Calculations on spinel MnFe2O4 in Fd-3m (double counting: following, kelvin: 600) with PBEsol+DMFT at 600 K, paramagnetic yield a paramagnetic DMFT band gap of 4.7 eV, a DMFT long-time local moment along one axis in the paramagnetic state, maximum over sites of 4.8 μ_B and a largest unscreened (instantaneous) local moment along one axis within DMFT of 4.79 μ_B. Experimentally, MnFe2O4 (Fd-3m) has a band gap of 1.5 eV (nanostructure, 6 nm, diffuse reflectance).